Calculated properties

Bi1 C2 La6 Sb1 [Fm-3m]; WC; Poisson's ratio (Hill average): 0.250; longitudinal speed of sound in a polycrystal: 4.158 km/s; transverse speed of sound in a polycrystal: 2.400 km/s; elastic Debye temperature: 262.6 K
As3 O1 Zr4 [Cmmm]; SOGGA; density of states within about 0.2 eV of the Fermi level: 0.470 states/eV per atom
Ga6 In1 P7 [R3m]; r²SCAN (remark: doubtful); electron effective mass: 0.21 m_e
Ba3 Ge3 Pb2 Sb1 Sr3 [C2]; r2SCAN+SOC; formation energy: -0.75 eV/atom
Co1 Cr1 Pd6 [P4/mmm]; MS-B86bl (remark: not the ground state); density of states within about 0.2 eV of the Fermi level: 1.133 states/eV per atom; spin polarisation near the Fermi level: 14.68 %; largest spin moment on one atom: 3.077 μB
O2 Ta1 [P21/c]; PBEsol; volume: 11.5 Å³/atom [experimental value: O2 Ta1 (I41/a): volume = 11.31 Å³/atom (diffraction)]
Au2 Ba1 Mg2 [I4/mmm]; HSE06; calculated band gap: 0.00 eV
In4 Pd2 Sc3 [P-6]; PET-OMAD-S (machine-learned potential); shear modulus (Hill average): 40.64 GPa; Young's modulus (Hill average): 105.3 GPa; elastic constant C11: 148.1 GPa; elastic constant C12: 59.36 GPa; elastic constant C13: 71.13 GPa; elastic constant C33: 91.24 GPa
Ag1 Cu1 Pd1 S4 [Imma], pressure: 1.5 GPa; WC (remark: doubtful: the average over energy may be far from the value at the Fermi level itself, and can even change the other way); density of states within about 0.4 eV of the Fermi level: 0.490 states/eV per atom
WTe3 [Cmcm]; r2SCAN+rVV10; volume: 25.7 Å³/atom
Cd2 Pb4 S1 Se4 Te1 [C2], biaxial ε_∥ = -1.6%, (100) plane; r²SCAN; volume: 27.4 Å³/atom
B1 Ga3 In1 P5 [R3m], biaxial ε_∥ = -2.25%, (11-20) plane; PBEsol; volume: 18.8 Å³/atom
Ba1 Mo2 O11 Se2 [Cmc21], +2.25% equibiaxial strain in (010), other strain components zero; optB88-vdW (remark: doubtful); hole mass (harmonic mean over directions): 6.252 m_e
Al1 As2 In4 N3 [Cm]; TM; density of states within about 0.2 eV of the Fermi level: 0.075 states/eV per atom
Al4 Cu1 Ni1 Rh2 [Amm2], pressure: 20 GPa; r2SCAN+rVV10+SOC; density of states within about 0.2 eV of the Fermi level: 0.336 states/eV per atom
C1 Ge7 Si2 [R3m]; revTPSS; density of states within about 0.2 eV of the Fermi level: 0.087 states/eV per atom
CsCl-type CsBr, biaxial ε_∥ = -2.4%, (110) plane; LDA; volume: 34.3 Å³/atom
In3GaTe3Se [Cm]; r²SCAN; volume: 28.0 Å³/atom
Bi1 Ca2 Ga1 S5 [Cmc21], pressure: 6 GPa; r²SCAN; hole mass (harmonic mean over directions): 0.611 m_e
Al1 Ba1 In2 Mn1 [P4/mmm]; HSE06 (remark: doubtful: it includes the strain energy of another functional's geometry); formation energy: 0.21 eV/atom
Hg3 Se5 Sn2 [I4/mmm]; PET-OMat-S (machine-learned potential); bulk modulus: 51 GPa
TiMo5Ge2 [P-4m2]; PBEsol; formation energy: -0.33 eV/atom
Ba1 Ca3 O4 [Pm-3m], at the lattice parameters of SrCa3O4; PBEsol; calculated smallest direct gap: 1.651 eV
alpha-Ti; LDA; density of states within about 0.2 eV of the Fermi level: 1.134 states/eV per atom; mean Fermi velocity: 2.471 10⁵ m/s